First-principles data

With phonons alone in r2SCAN, at 300 K, we obtain for orthorhombic NaBa4Cd3 in Pmmm an electronic mean free path ℓ at T = 300 K calculated with r²SCAN of 3.9 nm. With r²SCAN, we obtain for rhombohedral Al6C3N2 in R-3m a cell volume per atom of 10.8 Å3/atom. When it is measured, the volume is 11.08 Å³/atom (diffraction). With r²SCAN, we obtain for trigonal DyFe2Al(10-10) surface in P-3m1 a surface energy σ of 1.46 J/m2. With r²SCAN, we obtain for Ce3IrI3 in I4132 a theoretical minimum direct band gap of 0.27 eV.